First-principles data

Al3BP4 (Cm, #8) was studied in DFT-PBE, where its electron effective mass m* equals 0.32 mₑ. In the lab, MgSiP2 (chalcopyrite, I-42d) shows a density of 2.296 g/cm³ (X-ray). MgSiP2 (R-3m) was studied in DFT-PBEsol, where its mass per unit volume equals 2.897 g/cm³, its mean nearest-neighbor separation equals 2.480 Å, its cell length a equals 3.483 Å, its c equals 18.71 Å and its avg. NN distance at the P site (6 neighbors) equals 2.551 Å. TiSn3S4Se4 (C2/m, #12) was studied in WC, where its calculated band-gap energy equals 0.0 eV. Ge2SiN4 (Pm, #6) (+2.4% shear strain between [001] and [010]) was studied in HSE06@PBE, where its calculated band-gap energy equals 4.4 eV. Within PET-OMat-S (machine-learned potential), Fe5NiO8 (R-3m, #166) (+1% biaxial strain in the (0001) plane, other dimensions held) (remark: not the ground state) is found to have a strain energy of 2.353 meV per atom and a half-trace of the in-plane stress tensor (compression negative) of 3.389 GPa. willemite-II Si3N4 (I-43d) was studied in GLLB-SC (remark: doubtful), where its directionally averaged hole effective mass (harmonic mean) equals 1.690 mₑ. Within Stillinger-Weber (force field), Zn3STe2 (C222, #21) (-1.2% biaxial strain in the (001) plane) is found to have an average volume per atom of 25 Å³/atom. Ge3C (P-6m2, #187) was studied in DFT-r2SCAN, where its ΔHf equals 0.6 eV/atom. vanadium(IV) sulfide (VS2) (P63/mmc, #194) was studied in DFT (LDA) (remark: doubtful), where its average volume per atom equals 15 Å³/atom. An atomically thin sheet of ZrSSe (+3% biaxial strain in its plane) was studied in PET-OMat-S (machine-learned potential), where its min. optical phonon freq. at Γ (imag. as negative) equals 84.37 cm-1. An atomically thin sheet of cupric fluoride (CuF2) (+1.2% biaxial strain in its plane) was studied in PBEsol+U, where its directionally averaged hole effective mass (harmonic mean) equals 1.959 mₑ and its max. atomic spin moment ms equals 0.789 μ_B. TiSi2O6 (C222, #21) (C222 order with 33% unlike pairs) was studied in DFT-PBE (remark: doubtful: it includes the strain energy of another functional's geometry), where its E_rel (reference: C222 ordering, 67% unlike pairs) equals 14.38 meV per atom. FeSi-type ruthenium monosilicide (P213, #198) (at 6 GPa) was studied in DFT-PBEsol, where its min. optical phonon freq. at Γ (imag. as negative) equals 168.3 cm-1. Within PET-MAD-S 1.6 (machine-learned potential), La2PdCuSb4 (P-4m2, #115) (+3% biaxial strain in the (001) plane) is found to have a strain energy of 11.62 meV per atom and a half-trace of the in-plane stress tensor (compression negative) of 2.460 GPa. Within PBE0, Lu4ScGaAl2O12 (R3, #146) (+2.4% uniaxial strain along [1-100]) (remark: doubtful: it includes the strain energy of another functional's geometry) is found to have a strain energy of 6.462 meV per atom. Within DFT-r2SCAN, BaGaGeH (P3m1) (+3% biaxial strain in the (11-20) plane) is found to have a strain energy of 11.61 meV per atom and a half-trace of the in-plane stress tensor (compression negative) of 2.874 GPa. Within DFT-PBEsol, B4NPSb2 (R3m, #160) is found to have a ΔHf of 0.4 eV/atom. Within PET-OMat-S (machine-learned potential), EuIrGe3 (I4mm, #107) is found to have a ΔHf of -0.6 eV/atom. Within DFT-PBEsol, In2AuGaP4 (Pmm2) (-2.4% biaxial strain in the (100) plane) is found to have a D(E) averaged from about 0.2 eV below to about 0.2 eV above EF of 0.363 states/eV per atom, a strain energy of 10.56 meV per atom and a half-trace of the in-plane stress tensor (compression negative) of -2.844 GPa. Ga4PN3 (P-43m, #215) (at 5 GPa) was studied in GFN1-xTB (tight binding), where its min. optical phonon freq. at Γ (imag. as negative) equals 99.30 cm-1. Zn2SnSiO6 (R3, #146) (-2.4% biaxial strain in the (0001) plane) was studied in mBJ (remark: doubtful), where its directionally averaged hole effective mass (harmonic mean) equals 2.132 mₑ. When unstrained Ba3PbO (Pm-3m) is measured, the volume is 32.54 Å³/atom (diffraction). inverse perovskite Ba3PbO (Pm-3m) (-2.4% biaxial strain in the (001) plane) was studied in RPBE, where its average volume per atom equals 34 Å³/atom. Within PBE+U, Na4CrNi3O8 (R-3m, #166) is found to have a ΔHf of -1.6 eV/atom. Within CHGNet 0.3.0 (machine-learned potential), In6CrO12 (R-3, #148) is found to have an average volume per atom of 12 Å³/atom. MgCdSSe (P3m1, #156) (-2.4% biaxial strain in the (10-10) plane) was studied in DFT-PBE, where its static dielectric constant κ equals 9. Measurements on Ag2Se (P212121) find a band gap of 0.07 eV (approximate). silver(I) selenide (Ag2Se) (I4/mmm, #139) was studied in PBEsol+D3(BJ), where its calculated band-gap energy equals 0.0 eV. Hf3Zr4Sn (Pmm2) was studied in DFT-PBE, where its cell length a equals 3.230 Å, its length of lattice vector b equals 10.20 Å, its c equals 5.537 Å, its mass per unit volume equals 9.274 g/cm³ and its mean nearest-neighbor separation equals 3.133 Å. ordered W0.5Mo0.5S2 (Pmn21, #31) was studied in PBE+D3(BJ), where its ΔHf equals -0.8 eV/atom. Within DFT-PBEsol, AuCuAl4 (I422, #97) (+1% uniaxial strain along [001]) is found to have a cell length a of 6.139 Å, a c of 5.117 Å, a mass per unit volume of 6.345 g/cm³, a mean nearest-neighbor separation of 2.623 Å, a minimum distance from Al to its nearest neighbors of 2.655 Å and a distance from Al to its farthest first-shell neighbor of 2.666 Å. Within PBE+D3(BJ), HfSn3S8 (C2/m) is found to have a directionally averaged hole effective mass (harmonic mean) of 0.547 mₑ. AgPt7 (Fm-3m, #225) was studied in DFT-PBEsol, where its isotropic shear modulus μ (Hill approximation) equals 81.85 GPa, its VRH Young's modulus equals 222.8 GPa, its C11 equals 345.6 GPa, its C12 equals 228.8 GPa and its C44 equals 102.6 GPa. An atomically thin sheet of SnP5 was studied in DFT-r2SCAN, where its D(E) averaged from about 0.2 eV below to about 0.2 eV above EF equals 0.368 states/eV per atom.